Calculated properties

With GGA-PBEsol, we obtain for hexagonal Re in P63/mmc, no. 194 (+3% [0001] uniaxial strain, lateral dimensions fixed) (remark: without LO-TO splitting) a maximum zone-center phonon frequency (no LO-TO splitting) of 155 cm⁻¹.

Calculations on zincblende SiSn with PET-OMat-S (machine-learned potential) (remark: without LO-TO splitting) yield a maximum zone-center phonon frequency (no LO-TO splitting) of 336 cm⁻¹.

With GGA-PBE, we obtain for YTi2NbO8 in I-4 (remark: without LO-TO splitting) a maximum zone-center phonon frequency (no LO-TO splitting) of 749 cm⁻¹.

With GGA-PBEsol, we obtain for cubic ZrSi in F-43m, no. 216 (at 12 gigapascals) (remark: without LO-TO splitting) a maximum zone-center phonon frequency (no LO-TO splitting) of 372 cm⁻¹.

Calculations on tetragonal TaNbIr2 in P4/mmm, no. 123 with MACE-MPA-0 (machine-learned potential) (remark: without LO-TO splitting) yield a maximum zone-center phonon frequency (no LO-TO splitting) of 195 cm⁻¹.

With optB88-vdW, we obtain for rhombohedral BaSrF4 in R-3m, no. 166 (remark: without LO-TO splitting) a maximum zone-center phonon frequency (no LO-TO splitting) of 313 cm⁻¹.

With EAM (force field), we obtain for tetragonal Fe6PtPd5 in P4/mmm, no. 123 (remark: without LO-TO splitting) a maximum zone-center phonon frequency (no LO-TO splitting) of 242 cm⁻¹.

Calculations on monoclinic AlSbP2F2 in P2/m, no. 10 with PET-MAD-S 1.6 (machine-learned potential) (remark: without LO-TO splitting) yield a maximum zone-center phonon frequency (no LO-TO splitting) of 492 cm⁻¹.

As measured, MgS (Fm-3m) has a highest zone-centre phonon of 240 cm⁻¹ (infrared spectroscopy). Calculations on rocksalt MgS in Fm-3m, no. 225 with GGA-PBEsol (remark: without LO-TO splitting) yield a maximum zone-center phonon frequency (no LO-TO splitting) of 244 cm⁻¹.

When BaTiO3 (tetragonal perovskite, P4mm) is measured, the highest zone-centre phonon is 520 cm⁻¹ (powder, 300 K, Raman spectroscopy). Calculations on cubic BaTiO3 with GGA-PBE (remark: without LO-TO splitting) yield a maximum zone-center phonon frequency (no LO-TO splitting) of 454 cm⁻¹.

Calculations on hcp Ni (biaxially strained by +3% in the (0001) plane) with PET-OMat-S (machine-learned potential) (remark: without LO-TO splitting) yield a maximum zone-center phonon frequency (no LO-TO splitting) of 291 cm⁻¹.

With SevenNet-l3i5 (machine-learned potential), we obtain for rhombohedral TlBiSe2 in R-3m, no. 166 (+2% (0001) biaxial strain, out-of-plane dimension fixed) (remark: without LO-TO splitting) a maximum zone-center phonon frequency (no LO-TO splitting) of 132 cm⁻¹.

With DFT-LDA, we obtain for Ag2NiSn in Fm-3m (remark: without LO-TO splitting) a maximum zone-center phonon frequency (no LO-TO splitting) of 178 cm⁻¹.

Calculations on cubic Pt3Hg in Pm-3m, no. 221 with PET-OMAD-S (machine-learned potential) (remark: without LO-TO splitting) yield a maximum zone-center phonon frequency (no LO-TO splitting) of 174 cm⁻¹.

Calculations on rhombohedral AgInPt3O8 in R3m, no. 160 with MACE-MPA-0+D3(BJ) (machine-learned potential) (remark: without LO-TO splitting) yield a maximum zone-center phonon frequency (no LO-TO splitting) of 559 cm⁻¹.

When unstrained InP (zinc blende (B3), F-43m) is measured, the highest zone-centre phonon is 306.9 cm⁻¹ (confocal micro-Raman). With GGA-PBEsol, we obtain for InP (shear strain of +3.6% between the [110] and [001] directions) (remark: without LO-TO splitting) a maximum zone-center phonon frequency (no LO-TO splitting) of 301 cm⁻¹.